crystal & symmetry & system & method & remark & result & measured \\
\hline
NiCu$_3$ & Cmmm & - & rSCAN & - & density of states within about 0.2 eV of the Fermi energy 0.502 states/eV per atom; mean Fermi speed 4.945 10⁵ m/s & - \\
PbSiCSn & P3m1 & - & HISS & - & elastic stiffness c44 -2.05 GPa & - \\
sodium nitrate & R32 & - & PBEsol & without LO-TO splitting & highest optical phonon frequency at Γ 1361 cm-1 & NaNO3 (R-3c): highest zone-centre phonon = 1384 cm⁻¹ (powder, film, micro-Raman) \\
NiWP$_2$ & P6$_3$/mmc & - & PET-OMat-S (machine-learned potential) & - & cell volume per atom 14 Å3/atom & - \\
In$_4$NSbPAs & Cm & +1.5% uniaxial strain along [010] & r2SCAN & - & unit-cell parameter a 13.71 Å; lattice constant b 4.213 Å; length of lattice vector c 7.200 Å; volumetric mass density 5.706 g/cm^3; average nearest-neighbor distance 2.427 Å; smallest first-neighbour distance of phosphorus 2.558 Å & - \\
Cd3HgSTe3 & P3m1 & - & PET-MAD-S 1.6+D3(BJ) (machine-learned potential) & - & bulk elastic modulus 44 GPa & - \\
ScBr2Cl & C2/m & - & HSE06+BSE & - & binding energy E$_{bind}$ of the lowest momentum-direct exciton 1.139 eV; excitation energy of the lowest-lying bright excitonic state 3.328 eV; refractive index at λ = 589 nm from the Bethe–Salpeter equation 2.110 & - \\
ScAlN$_2$ & Pmc2$_1$ & - & DSH & - & calculated minimum direct band gap 3.627 eV & - \\
Ga$_5$As$_4$Sb & R3m & - & WC & - & cell volume per atom 24 Å3/atom & - \\
Nb$_2$Pd$_3$ & Immm & - & r2SCAN & - & maximum distance from Nb to its first-shell neighbors 3.008 Å & - \\
Rb$_2$HgGeSe$_4$ & I-42m & -1.5% biaxial strain in the (100) plane, other dimensions held & PBEsol+D3(BJ) & - & E$_{strained}$ − E$_{unstrained}$ 2.999 meV/atom; average in-plane stress (tensile positive) -1.186 GPa & - \\
YTeF & P6$_3$mc & on the lattice of YSeF & PBEsol & - & static k value 13 & - \\
wurtzite beryllium telluride & - & +1.5% biaxial strain in the (11-20) plane & PBEsol & without LO-TO splitting & highest optical phonon frequency at Γ 493 cm-1 & BeTe (F-43m): highest zone-centre phonon = 461 cm⁻¹ (film, Raman scattering) \\
SiSn & P-4m2 & - & PBEsol & doubtful & phonon thermal conductivity along the c-axis at 300 K 6.944 W/m-K & - \\
PdCuSb$_2$ & P-3m1 & - & r2SCAN & - & intrinsic resistivity at 300 K 13 μΩ·cm & - \\
Sc$_5$Ni$_3$ & P4/mmm & - & PBEsol & - & cell volume per atom 18 Å3/atom & - \\